When YAlN2 in R3m is calculated with DFT-PBEsol, the calculated smallest direct gap is 2.351 eV.
When LiCaN in Pnma (-1% biaxial strain in the (001) plane) is calculated with vdW-DF, the energy relative to the unstrained cell is 1.306 meV/atom and the mean in-plane stress, positive in tension is -1.420 GPa.
When TiIrCo2Si4 in Pm (at p = 16 GPa) is calculated with SCAN, the density of states within about 0.2 eV of the Fermi level is 0.602 states/eV per atom.
When Cd2As3I in C2/c (+3% isotropic strain within the (001) plane) is calculated with DFT-PBEsol, the volume is 27 Å³ per atom. Experimentally, unstrained Cd2As3I (C2/c) has a volume of 26.35 Å³/atom (diffraction).
When PrTiO3 in R-3c (+2% isotropic strain within the (0001) plane) is calculated with PET-OMat-S (machine-learned potential), the volume is 13 Å³ per atom.
We ran LAK on TaNbN2 in P-6m2 (-2% isotropic strain within the (0001) plane) and found that its calculated band gap is 0.0 eV.
We ran PW91 on HfZrTiN3 in P3m1 (-1.5% biaxial strain in the (0001) plane) and found that its calculated band gap is 0.0 eV.
When La2NiTi3O10 in I-4m2 (-1.5% biaxial strain in the (110) plane) is calculated with DFT-PBEsol, the volume is 11 Å³ per atom.
When 3C-AlN (+0.8% isotropic strain within the (110) plane) is calculated with PBE+D3, the volume is 11 Å³ per atom. In experiments on unstrained AlN (P63mc), the volume is 10.43 Å³/atom (diffraction).
We ran PBE+D3(BJ) on PbSnPSb in R3m and found that its energy of formation is 0.1 eV per atom.
When LuScSi2O7 in C2 is calculated with DFT-r2SCAN, the lattice constant a is 6.654 Å, the lattice constant b is 8.662 Å, the lattice constant c is 4.698 Å, the density is 4.866 g/cm³, the mean distance to the nearest neighbour is 1.723 Å and the β of the conventional cell is 102.0 °.
We ran DFT (LDA) on TaZn3 in Pm-3m and found that its bulk modulus is 174 GPa.
When PtIrAgCu in P3m1 is calculated with MACE-MPA-0 (machine-learned potential), the volume is 15 Å³ per atom.
We ran DFT-PBE on InGaP2 in P-4m2 and found that its transverse speed of sound in a polycrystal is 2.997 km/s and its elastic Debye temperature is 345.8 K.
When EuFe6Al6 in Immm is calculated with PBE+U, the volume is 14 Å³ per atom.
We ran DFT-r2SCAN on VSeO4 in P21/c (opposite spins on successive (010) layers) and found that its largest spin moment on one atom is 0.698 μB and its energy relative to the ferromagnetic start is 0.76 meV per V atom.